Computed values

Compound & Space group & System & Method & Volume [Å3/atom] & expt. \\
\hline
Cs3PdF5 & Cmcm & - & r²SCAN+rVV10 & 24 & - \\
tetragonal Ba2BiRh2Si2 & I4/mmm & - & r²SCAN & 26 & - \\
tetragonal BeC2Sc2 & I4/mmm & - & r²SCAN+rVV10 & 13 & - \\
cubic In2IrLi & Fm-3m & - & r²SCAN & 17 & volume = 16.88 Å³/atom (diffraction) \\
orthorhombic CeLi2S3 & Cmmm & - & r²SCAN+rVV10 & 22 & - \\
cubic BaSb3 & Pm-3m & - & r²SCAN+rVV10 & 30 & - \\
MgTiN2 & Cm & - & r²SCAN & 10 & - \\
Li2CdAl & F-43m & no spin & r²SCAN & 17 & - \\
TaNi4 & I4/m & - & r²SCAN & 12 & - \\
ZrBr2Cl2 & P2/c & - & HSE06+D3 & 29 & - \\
monoclinic P2RbSbSe6 & P21 & - & r²SCAN & 30 & - \\
Ba3SnO3Te & P63mc & - & r²SCAN & 28 & - \\
trigonal Bi2Li3Pr & P-3m1 & - & r²SCAN & 24 & volume = 23.38 Å³/atom (200 K, diffraction) \\
trigonal Sb5Te4 & P-3m1 & - & r²SCAN & 32 & - \\
hexagonal B4NbY & P6/mmm & - & r²SCAN & 10 & - \\
rhombohedral Be2LiO2 & R-3m & - & r²SCAN+rVV10 & 8 & - \\
hexagonal Rb2Se2 & P-62m & - & r²SCAN+rVV10 & 38 & - \\
orthorhombic SV & Pnma & - & GGA-PBEsol & 13 & volume = 14.11 Å³/atom (diffraction) \\
tetragonal HgNa2Sr2 & P4/mmm & - & GGA-PBEsol & 37 & - \\
K2AgAuI4 & Fmm2 & - & r²SCAN+rVV10 & 38 & - \\
L12 HfAl3 & Pm-3m & - & r²SCAN & 17 & - \\
cubic Ca2O6SbSc & Fm-3m & - & r²SCAN+rVV10 & 13 & - \\
monoclinic ordered Hg0.5Zn0.5I2 & C2/c & - & vdW-DF-cx & 38 & - \\
hexagonal AlInO4Si & P63 & - & r²SCAN+rVV10 & 15 & - \\
monoclinic O4Tl2W & C2 & - & r²SCAN & 20 & - \\
hexagonal B2GeNb2 & P-6m2 & - & r²SCAN & 12 & - \\
monoclinic Hg3O8P2Zn2 & P21/c & - & r²SCAN+rVV10 & 15 & - \\
delafossite CuN2Ta & R-3m & - & r²SCAN & 12 & volume = 12.38 Å³/atom (293 K, diffraction) \\
hexagonal CaIn2 & P63/mmc & - & r²SCAN+rVV10 & 27 & - \\
orthorhombic Cd2Hg & Fmm2 & - & r²SCAN+rVV10 & 22 & - \\